Computed values

Calculations on F$_6$MnPd$_2$ (Pbca) with r2SCAN+U yield a ΔE$_f$ of -1.94 eV/atom.

Measurements on CaFe2P2 (I4/mmm) find a volume of 14.84 Å³/atom (diffraction). Calculations on CaFe$_2$P$_2$ (I4/mmm) (no spin) with DFT (r2SCAN) yield an average volume per atom of 14.4 Å³ per atom.

With DFT (r2SCAN), we obtain for MnO$_2$Rb (P$\bar{4}$) a ΔE$_f$ of -1.85 eV/atom.

Calculations on K$_2$PtSb$_2$ (Cmcm) with DFT-PBE yield a theoretical density of 5.08 g/cm³, an energy relative to competing phases of 28 meV per atom, a cohesion energy of 2.97 eV/atom and a total DOS at the Fermi energy of 0.67 per eV per atom.